{"compound": "Lu2O3", "space_group": "R-3c", "method": "PBEsol", "calculated E_gap [eV]": 3.96, "expt.": "Lu2O3 (Ia-3): band gap 5.5 eV (optical edge)"}
{"compound": "rock-salt VH", "method": "PBEsol", "remark": "doubtful: the cell is unstable against strain in DFT", "C11 [GPa]": 203.3, "C12 [GPa]": 221.6, "C44 [GPa]": -29.02}
{"compound": "MgSn2ZnO4", "space_group": "P4mm", "method": "PBE+D3(BJ)", "enthalpy of formation [eV atom⁻¹]": -1.48}
{"compound": "h-BN", "system": "(0001)-plane biaxial strain: +1%", "method": "GFN1-xTB (tight binding)", "CBM effective mass [m_0]": 0.72}
{"compound": "In3GaP4", "space_group": "Pmmm", "method": "PET-MAD-S 1.6 (machine-learned potential)", "mean atomic volume [Å³ per atom]": 20.3}
{"compound": "SnSiO4", "space_group": "Cmmm", "system": "at 4 GPa", "method": "rigid-ion Morse (force field)", "remark": "without LO-TO splitting", "top zone-centre optical mode [cm-1]": 959}
{"compound": "AlB6N4P3", "space_group": "Cm", "method": "AM05", "remark": "doubtful", "average DOS within approximately ±0.4 eV of the Fermi level [states/eV per atom]": 0.095}
{"compound": "NaMgAs", "space_group": "P4/nmm", "system": "under uniaxial strain of +1.5% in the [001] direction, other dimensions fixed", "method": "PBE", "remark": "doubtful", "low-frequency dielectric constant": 19.4}
{"compound": "CdHgSTe", "space_group": "R3m", "system": "(0001)-plane biaxial strain: -1.5%", "method": "PBE", "mean atomic volume [Å³ per atom]": 30.8}
{"compound": "ordered HgS0.5Se0.5", "space_group": "R-3m", "system": "fixed Cd2SSe cell", "method": "PBE", "average DOS within approximately ±0.2 eV of the Fermi level [states/eV per atom]": 0.459, "mean Fermi speed [10⁵ m/s]": 5.200}
{"compound": "GeSi5", "space_group": "C2/m", "method": "PBEsol", "remark": "doubtful: the gap is so narrow that the bands may be inverted", "hole eff. mass (directional harmonic avg.) [m_0]": 0.215}
{"compound": "PbSiP2", "space_group": "R3m", "method": "PBE0", "calculated smallest valence-to-conduction band gap at the same k-point [eV]": 1.966}
{"compound": "LuInSi2O7", "space_group": "C2", "method": "PBE", "calculated E_gap [eV]": 3.39}
{"compound": "Ge4Si5C3", "space_group": "P3m1", "system": "at p = 6 GPa", "method": "r²SCAN+D3(BJ)", "mean atomic volume [Å³ per atom]": 15.9}
{"compound": "Ba8Sb4OH2", "space_group": "I4/mmm", "system": "(001)-plane biaxial strain: +1.2%", "method": "PET-OMat-S (machine-learned potential)", "mean atomic volume [Å³ per atom]": 35.8}
{"compound": "InScZnO4", "space_group": "R3m", "method": "PBEsol", "remark": "doubtful", "hole eff. mass (directional harmonic avg.) [m_0]": 2.010}
{"compound": "HfSnO4", "space_group": "P-3m1", "method": "PBE", "calculated smallest valence-to-conduction band gap at the same k-point [eV]": 2.339}
{"compound": "Mg2Mn2SSeTe2", "space_group": "P4mm", "system": "on the lattice of Mg2Zn2SSeTe2", "method": "rev-vdW-DF2", "calculated E_gap [eV]": 0.00}
{"compound": "NiCuAl3", "space_group": "P3m1", "system": "at 5 GPa", "method": "EAM (force field)", "mean atomic volume [Å³ per atom]": 15.0}
{"compound": "Hf2ZrSe4Te2", "space_group": "C2/m", "system": "(100)-plane biaxial strain: +1.5%", "method": "PBE+D3(BJ)", "lattice parameter along the a axis [Å]": 14.25, "lattice parameter b [Å]": 3.826, "cell length c [Å]": 9.138, "crystallographic density Dx [g/cc]": 7.090, "average nearest-neighbor distance ⟨dNN⟩ [Å]": 2.713, "d_min(Se–first shell) [Å]": 2.659}
{"compound": "α-MnS", "space_group": "Fm-3m", "method": "PBEsol", "remark": "not the ground state", "net magnetization [μ_B/atom]": 2.09}
{"compound": "dhcp Al", "system": "+3% (0001) biaxial strain, out-of-plane dimension fixed", "method": "CHGNet 0.3.0 (machine-learned potential)", "remark": "without LO-TO splitting", "top zone-centre optical mode [cm-1]": 137}
{"compound": "Ga4N3As", "space_group": "Pmm2", "method": "r2SCAN", "remark": "doubtful: it includes the strain energy of another functional's geometry", "enthalpy of formation [eV atom⁻¹]": -0.34}
{"compound": "alpha-Mn2O3", "space_group": "Ia-3", "method": "PBE", "highest spin moment of any atom [μ_B]": 3.812, "expt.": "Mn2O3 (Pbca): ordered moment 3.5 μB (for Mn, 2 K, neutron powder diffraction)"}
{"compound": "HfSnSe4", "space_group": "P-4m2", "system": "at 1 GPa", "method": "PBE", "mean atomic volume [Å³ per atom]": 25.3}
{"compound": "SrAl2HfO6", "space_group": "R32", "method": "HSE06@PBE", "calculated E_gap [eV]": 5.49}
{"compound": "CrCdSTe", "space_group": "P3m1", "system": "under uniaxial strain of +1% in the [1-100] direction, other dimensions fixed", "method": "PET-OMat-S (machine-learned potential)", "total energy per atom referenced to zero strain [meV atom⁻¹]": 0.539, "uniaxial stress (+ tensile, − compressive) [GPa]": 0.754}
{"compound": "ordered Mg0.5Hg0.5Te", "space_group": "R3m", "method": "GW (G0W0 from PBEsol)", "calculated E_gap [eV]": 0.75}
{"compound": "Sr4In2PN", "space_group": "Amm2", "system": "under uniaxial strain of +1% in the [100] direction", "method": "PBE", "lattice parameter along the a axis [Å]": 5.614, "lattice parameter b [Å]": 3.926, "cell length c [Å]": 22.25, "crystallographic density Dx [g/cc]": 4.233, "average nearest-neighbor distance ⟨dNN⟩ [Å]": 2.866, "d_min(P–first shell) [Å]": 2.906}
{"compound": "LiSbMn2O6", "space_group": "P4mm", "method": "r2SCAN", "highest spin moment of any atom [μ_B]": 2.840}
{"compound": "hexagonal Gd2O3", "system": "under uniaxial strain of -4.5% in the [1-100] direction", "method": "r2SCAN", "lowest zone-centre optic mode frequency (negative when imaginary) [cm-1]": 102.5}
{"compound": "Al3PAs2", "space_group": "I-4m2", "system": "under uniaxial strain of +2.25% in the [100] direction, other dimensions fixed", "method": "LDA", "remark": "without LO-TO splitting", "top zone-centre optical mode [cm-1]": 417}